DFT results

crystal & space group & experiment & theory & atomic volume [A^3/atom] \\
\hline
tetragonal CuLiO & No. 139 & volume 11.50 Å³/atom (diffraction) & PET-OMat-S (machine-learned potential) & 11.6 \\
tetragonal AuScGe & No. 129 & AuScGe (P63mc): volume 18.34 Å³/atom (diffraction) & GGA-PBE & 22.1 \\